In$_2$ZnSe$_4$ (R3m) was studied in r²SCAN+D3(BJ), where its volume per atom equals 26 Å³ per atom. When In2ZnSe4 (I-4) is measured, the volume is 26.60 Å³/atom (diffraction). MoTa$_2$CB$_2$ (Pm) was studied in r²SCAN+D3(BJ), where its ΔE$_f$ equals -0.3 eV per atom. Within DFT (LDA), Cu$_4$AgTi (F-43m) is found to have a volume per atom of 13 Å³ per atom. Ti$_4$CN$_3$ (Pmmm) was studied in DFT (PBEsol), where its electrical resistivity at 300 K equals 15 micro-ohm cm.